| Formula | Space group | Case | Functional | Remark | Net moment [μB per atom] | expt. |
|---|---|---|---|---|---|---|
| Cu3Ni2Co2 | Imm2, no. 44 | 4 GPa | HISS | - | 0.79 | - |
| TiSc4Te3 | Pm-3m, no. 221 | - | DFT (PBEsol) | doubtful | 0.16 | - |
| RuLaCa2O6 | P-1, no. 2 | - | r2SCAN+rVV10 | - | 0.30 | - |
| Pt4FePd3 | P4/mmm, no. 123 | fixed Mn3FePt4 cell | optB88-vdW | - | 0.47 | - |
| FeUSe3 | Cmcm, no. 63 | - | EV93 | - | 0.81 | - |
| Ni2Pt3Co2 | I4mm, no. 107 | - | r2SCAN-L | - | 0.85 | - |
| SnNi6Fe5 | C2/m, no. 12 | - | DFT (PBEsol) | - | 1.29 | - |
| Co3FeSi2 | Cm, no. 8 | Cm ordering, 53% unlike pairs | hybrid DFT (HSE06) | - | 1.11 | - |
| beta-oxygen | R-3m, no. 166 | 1.5 GPa | TASK | - | 1.00 | - |
| NiPd2 | P-3m1, no. 164 | - | hybrid DFT (HSE06) | - | 0.64 | - |
| Ag2NiCo | P-6m2, no. 187 | - | DFT (LDA) | - | 0.50 | - |
| FeBe5 | F-43m, no. 216 | -3% axial strain in the [001] direction | DFT (r2SCAN) | - | 0.30 | - |
| InAg2Gd2 | P4/mbm, no. 127 | fixed Gd2Ni2In cell | DFT (PBEsol) | - | 2.88 | - |
| manganese ditelluride (MnTe2) | Cmce, no. 64 | +1.6% biaxial strain parallel to (001) | r2SCAN+rVV10 | - | 1.06 | - |
| RhMnCl6 | C2, no. 5 | magnetic moments in a 120° spiral | LDA+U | - | 0.00 | - |
| PrKS2 | R-3m, no. 166 | -0.8% biaxial strain parallel to (0001) | DFT (r2SCAN) | - | 0.50 | - |
| VMo3Te8 | Pmm2, no. 25 | - | rVV10 | - | 0.06 | - |
| Al7Ni2Co3Pt2 | P2/m, no. 10 | strained +4.5% in shear between [010] and [100] | PBEsol+SOC | - | 0.11 | - |
| Pd9Re2Zr | P4/mmm, no. 123 | - | TASK | - | 0.53 | - |
| L12 Pt3Cr | - | +1.5% biaxial strain parallel to (110) | BEEF-vdW | - | 0.70 | Pt3Cr (Pm-3m): net moment = 0.63 μB/atom (from the magnetisation, on an annealed alloy) |
| Cr2Sc2Ba3As2O5 | I4/mmm, no. 139 | -1% biaxial strain parallel to (100) | DFT (r2SCAN) | - | 0.00 | - |
| CuPrO3 | R-3c, no. 167 | - | SOGGA | - | 0.30 | - |
| NiRh3 | R-3m, no. 166 | fixed Co3Ni cell | DFT (LDA) | - | 0.00 | - |
| PdCoTi4 | P4/mmm, no. 123 | - | DFT (r2SCAN) | - | 0.09 | - |